DFT results

According to r2SCAN+D4, Pt₃Cu₂B (Cmcm) has a net moment of 0.00 μB per atom.

According to G₀W₀@r2SCAN, Li₁₅Mg₃N₇ (P3m1) (start: r²SCAN) has a least direct gap by G0W0 from r2SCAN of 3.98 eV and an excess of the least direct gap over the band gap by G0W0 from r2SCAN of 0.79 eV.

At the DFT-r2SCAN level, Ba3O2(O2) (P4/nmm) shows an electronic permittivity by r2SCAN of 3.76.

According to DFT-r2SCAN, AcWN₃ (R3c) has a volume of 13.6 Å³ per atom.

According to r2SCAN+rVV10, KCuS (Pnma) has a net moment of 0.00 μB per atom.

According to DFT-r2SCAN, HfTa₂Au (P4/nmm) has a bulk modulus of 173 GPa.

According to DFT-HSE06, GaCrRh₂O₆ (C2/c) has an energy of formation of -1.50 eV per atom.

At the HSE06+D3 level, Bi₃Al₃Mo₂Se₁₃ (P312) shows a net moment of 0.00 μB per atom.

According to r2SCAN+rVV10, ThFe₂Co₂Si₂P₁₀ (C2/m) has a net moment of 0.00 μB per atom.

At the DFT-r2SCAN level, the (011) surface plane of Pd₆Ge₂Te (Pnma) shows an adsorption energy of whole H2 in r2SCAN of -0.30 eV.

According to DFT-r2SCAN, SrLaAlTaO₅N (Imm2) has a net moment of 0.00 μB per atom.

At the DFT-HSE06 level, spinel cadmium orthosilicate shows a computed band gap of 2.88 eV.

According to DD-RSH-CAM, carbon dioxide phase I has a computed excess of the least direct gap over the band gap by DD-RSH-CAM of 0.00 eV.

At the r2SCAN+rVV10 level, CsAuTlIn₃ (Cmcm) shows a bulk modulus of 34 GPa.

According to r2SCAN+rVV10, Zr2Se (P4/nmm) has a volume of 21.3 Å³ per atom. Experiment gives Zr2Se (Pnnm) a volume of 19.91 Å³/atom (diffraction).

According to r2SCANh, Zn15PdSn8O32 (C2/m) has a volume of 11.6 Å³ per atom.

At the DFT-HSE06 level, CuHgPS₄ (Pna2₁) shows a computed band gap of 1.93 eV.

According to GW (G₀W₀@r2SCAN), Hf₃Zr₅O₁₅ (P1) (start: r²SCAN) has a computed band gap of 2.08 eV.

At the a learned potential, on slabs that it relaxed and DFT didn't level, Hf₂Be₂PbTe₂ (Cmmm) shows a mean surface energy of the equilibrium shape, from slabs that a learned potential relaxed and DFT didn't of 0.64 J/m², a share of the equilibrium shape on its main form of face, from slabs that a learned potential relaxed and DFT didn't of 54 %, a flatness of the equilibrium shape, from slabs that a learned potential relaxed and DFT didn't of 2.96, an elongation of the equilibrium shape, from slabs that a learned potential relaxed and DFT didn't of 1.04 and a sphericity of the equilibrium shape, from slabs that a learned potential relaxed and DFT didn't of 0.76.

At the DFT-r2SCAN level, Ni3Cu2Ga5 (P4/mmm) shows a volume of 12.4 Å³ per atom.

According to DFT-r2SCAN, B19 MoIr (Pmma) has a volume of 14.7 Å³ per atom. In experiments on MoIr (Pmma), the volume is 14.64 Å³/atom (diffraction).

At the r2SCAN+D4 level, Sb₄Se₃ (R3̄m) shows a density of 5.98 g/cm³, an energy above competing phases of 24 meV/atom and a states at Fermi level of 0.07 per eV per atom.

According to DFT-r2SCAN, Y2MgSe4 (Fd-3m) has a binding energy of a hydrogen-like donor of 43.2 meV, an orbital radius of a hydrogen-like donor of 13.6 Å and a static permittivity that screens a point charge of 12.3.

At the the study of doping limits (r2SCAN, against HSE06's band edges) level, Sn2Ge5Si (I-4) shows a p-type doping limit above the valence-band top of -1.39 eV.

At the r2SCAN+rVV10 level, interstitial H in AgInTe2 (Pna21) (remark: in a cell of 16 atoms) shows a volume that one added H atom takes up of -1.1 Å³.

At the DFT-r2SCAN level, CaGdLuO4 (Imma) shows a largest atomic moment of 6.85 μB, a magnetisation of 0.00 T and a lead of parallel spins over the best other order of -2 meV per magnetic atom.

At the r2SCAN+rVV10 level, Na4MgGa2SnO8 (P2/m) shows a net moment of 0.00 μB per atom.

According to DFT-HSE06, K₂CaZrTe₄ (P2/m) has a computed band gap of 0.79 eV.

At the r2SCAN+U level, MnTi₄GeO₁₂ (Cmmm) shows a volume of 10.1 Å³ per atom.

According to r2SCAN+U ΔSCF, scaled to measurement, LaGdSiO₅ (P2₁/c) has an energy of Ce³⁺'s lowest 4f-5d absorption of 3.68 eV and an energy of Ce³⁺'s 5d-4f emission of 3.05 eV.

According to DFT-r2SCAN, La₃CSb (Cmmm) has an energy of formation of -0.71 eV per atom.

At the DFT-r2SCAN level, Mo₂BC (molybdenum borocarbide) (Cmcm) shows a shear modulus of 196 GPa and a Young's modulus of 493 GPa. As measured, Mo2BC (Cmcm) has a Young's modulus of 460 GPa (orthorhombic).